DFT results

Compound; Symmetry; System; Functional; Remark; Result; experiment
MnGa4; Im-3m; -1.2% biaxial strain in the (001) plane; DFT-r2SCAN; -; "maximum atom-resolved spin moment 1.835 μB; mean in-plane stress σ∥ (positive = tensile) -2.354 GPa"; MnGa4 (Im-3m): ordered moment 0.8 μB (for Mn, at 1.5 K, by neutron powder diffraction, on a polycrystal)
Cs6 Gd4 Hg12 Tl1; Immm; -; PBE+U; -; maximum atom-resolved spin moment 7.060 μB; -
Li2 Se2 V1; P-4m2; magnetic moments reversed on every other (100) plane; DFT-HSE06; -; maximum atom-resolved spin moment 2.469 μB; -
Fe2OSe; Cmmm; -1% biaxial strain in the (001) plane; optB86b-vdW+U; -; maximum atom-resolved spin moment 3.475 μB; -
Rb2NiV2O7; P21212; -; PBE+U; -; maximum atom-resolved spin moment 1.790 μB; -
F1 Mn1 Sb1 Sr1; P4/nmm; (001) plane strained biaxially by +1.5%, remaining dimensions unchanged; DFT-r2SCAN; -; "maximum atom-resolved spin moment 4.134 μB; strain energy 3.293 meV/atom; mean in-plane stress σ∥ (positive = tensile) 1.682 GPa"; -
pyrophanite (manganese metatitanate); -; -; PBE+U; -; maximum atom-resolved spin moment 4.580 μB; ordered moment 4.529 μB (for Mn, 5 K, neutron powder diffraction)
Ba1 O4 V2; Pca21; -; DFT-r2SCAN; -; maximum atom-resolved spin moment 1.250 μB; -
CoCl2; -; sheet, +1.2% biaxial strain in its plane; DFT-PBEsol; -; maximum atom-resolved spin moment 2.529 μB; -
Li2 Ni2 O6 Se1; C2/m; -; DFT-r2SCAN; -; maximum atom-resolved spin moment 1.650 μB; -
MnCoCr4O8; F-43m; -; DFT-r2SCAN; -; maximum atom-resolved spin moment 4.420 μB; -
KMgFeF6; Imma; -; PBE+U; -; maximum atom-resolved spin moment 4.430 μB; -
ilmenite cobalt titanium trioxide; -; -; PBE+U; -; maximum atom-resolved spin moment 2.710 μB; ordered moment 3.08 μB (ilmenite, for Co, 1.5 K, neutron powder diffraction)
Ni; Fm-3m; spins alternating (001) planes; DFT-PBEsol; -; "maximum atom-resolved spin moment 0.001 μB; total energy minus that of the run with ferromagnetic starting moments 61.84 meV per Ni atom"; Ni (fcc, Fm-3m): ordered moment 0.6 μB (for Ni, 0 K, neutron diffraction)
Si6 Ta3 V7; P-62m; -; DFT-PBE; -; maximum atom-resolved spin moment 0.000 μB; -
Ca4 Fe1 O8 W1; Cmmm; -; PBE+U; -; maximum atom-resolved spin moment 3.740 μB; -
Fe1 K3 O4 Pt1; Cmcm; -; PBE+U; -; maximum atom-resolved spin moment 4.150 μB; -
λ-manganese(IV) oxide; -; -; DFT-HSE06; not the ground state; maximum atom-resolved spin moment 3.045 μB; MnO2 (P42/mnm): ordered moment 2.34 μB (for Mn)
Mn1 O3 Pb1; R3m; same cell size and shape as MnSnO3; DFT-r2SCAN; -; maximum atom-resolved spin moment 2.790 μB; -
Cs2MnSe2; Ibam; -; DFT-PBEsol; -; maximum atom-resolved spin moment 4.187 μB; -
hexagonal perovskite rubidium nickel trichloride; -; (0001) plane strained biaxially by -3%; WC; -; maximum atom-resolved spin moment 1.441 μB; unstrained RbNiCl3 (P63/mmc): ordered moment 1.6 μB (for Ni, extrapolated to 0 K)
VCuCl2F; C2/m; at 1.5 GPa; DFT-HSE06; -; maximum atom-resolved spin moment 2.637 μB; -
Nb7Mn6C8; P6/m; -; DFT-PBE; -; maximum atom-resolved spin moment 1.230 μB; -
Fe6 Ni1 O8; P-1; -; DFT-r2SCAN; -; maximum atom-resolved spin moment 3.880 μB; -